Computed values

MACE-MPA-0 (machine-learned potential) gives HfNb₅N₆ in P-6m2 (uniaxial strain ∥ [11-20]: -1.2%) a volume of 10.9 Å³ per atom.
PBE+D3(BJ) predicts that SbTaCl₈ in Cmmm (pressurized to 0.5 GPa) has a volume of 26.2 Å³ per atom.
PET-MAD-S 1.6 (machine-learned potential) gives lithium bismuthide in P6₃/mmc a volume of 20.1 Å³ per atom.
rev-vdW-DF2 gives CuGeSb2S5 in P3m1 (-0.5% biaxial strain in the (0001) plane) a volume of 20.6 Å³ per atom.
DFT (LDA) gives chromium(III) oxychloride in P2/c a volume of 14.5 Å³ per atom.
DFT-r2SCAN gives Ti₃NbSi₂Ge₂ in Pmmm (pressurized to 4 GPa) a volume of 15.1 Å³ per atom.
In experiments on unstrained TaTe2 (C2/m), the volume is 26.32 Å³/atom (diffraction). PBE+D3(BJ) predicts that tantalum ditelluride in R-3m (uniaxial strain ∥ [11-20]: +1.5%) has a volume of 26.1 Å³ per atom.
DFT-PBE predicts that ZrTiGe₂ in Pmma has a volume of 17.9 Å³ per atom.
MACE-MPA-0 (machine-learned potential) gives AuCuGa₂O₄ in P-6m2 a volume of 12.1 Å³ per atom.
DFT-PBE gives AgCuSn in I4/mmm a volume of 19.0 Å³ per atom.
DFT-PBE predicts that L12 Pd₃Au (-1% isotropic strain within the (110) plane) has a volume of 15.8 Å³ per atom.
Measurements on W (Im-3m) find a volume of 15.85 Å³/atom (diffraction). DFT (LDA) predicts that alpha-tungsten has a volume of 15.4 Å³ per atom.
PET-OMat-S (machine-learned potential) predicts that MnZn₂Te₃ in Cm (uniaxial strain ∥ [100]: +0.8%) has a volume of 30.3 Å³ per atom.
DFT-PBEsol predicts that Sn₂GeSiO₈ in I-4 has a volume of 10.1 Å³ per atom.
DFT-PBE gives gold monochloride in P6₃mc (remark: doubtful: it relaxed to a cell whose proportions differ from the given one's by over 8%) a volume of 24.5 Å³ per atom.
PET-MAD-S 1.6 (machine-learned potential) gives LiZnF₃ in Pm-3m a volume of 9.0 Å³ per atom.
MACE-MPA-0 (machine-learned potential) gives Zn₂Sc₂O₅ in P6₃/mmc (-1.5% isotropic strain within the (11-20) plane) a volume of 12.4 Å³ per atom.
PBE+D3(BJ) predicts that MoReTe4 in Cm has a volume of 24.5 Å³ per atom.
PET-OMat-S (machine-learned potential) predicts that SnSi₂CGe₂ in Imm2 has a volume of 19.7 Å³ per atom.
Experiment gives unstrained NaBr (Fm-3m) a volume of 26.64 Å³/atom (diffraction). AM05 gives rock-salt sodium bromide in Fm-3m (-3.6% isotropic strain within the (001) plane) a volume of 25.5 Å³ per atom.
DFT-PBE gives PtSiCSn in P3m1 a volume of 16.7 Å³ per atom.
PET-OMAD-S (machine-learned potential) predicts that Sc₂InN₃ in Immm (+2.4% isotropic strain within the (001) plane) has a volume of 12.0 Å³ per atom.
DFT (LDA) gives GeSiCSn in R3m (-1% uniaxial strain along [0001]) a volume of 17.6 Å³ per atom.
In experiments on HgF (I4/mmm), the volume is 18.25 Å³/atom (diffraction). rev-vdW-DF2 gives mercury(I) fluoride in I4/mmm a volume of 18.8 Å³ per atom.
rVV10 gives ZnSnO₂ in P4/nmm a volume of 15.7 Å³ per atom.
As measured, unstrained TlTe (I4/mcm) has a volume of 32.37 Å³/atom (diffraction). DFT-PBE predicts that thallium monotelluride in I4/mcm (-2% isotropic strain within the (100) plane) has a volume of 33.6 Å³ per atom.
DFT-PBEsol gives TiTaW₂Co₁₂ in Amm2 a volume of 11.2 Å³ per atom.
MACE-MPA-0 (machine-learned potential) gives vacancy-ordered double perovskite Rb2PtBr6 in Fm-3m a volume of 35.8 Å³ per atom.
PET-OMAD-S (machine-learned potential) predicts that Pt2CuAl5 in Pm (+3% biaxial strain in the (010) plane) has a volume of 15.0 Å³ per atom.
Experimentally, unstrained V5B2Si (I4/mcm) has a volume of 11.38 Å³/atom (diffraction). PET-OMat-S (machine-learned potential) predicts that T2-V₅B₂Si (+2% isotropic strain within the (001) plane) has a volume of 11.6 Å³ per atom.
DFT-PBEsol predicts that FeCo₆ in R-3m (-0.75% isotropic strain within the (0001) plane) has a volume of 10.4 Å³ per atom.
DFT (LDA) predicts that orthorhombic dimolybdenum carbide (pressurized to 5 GPa) has a volume of 11.8 Å³ per atom.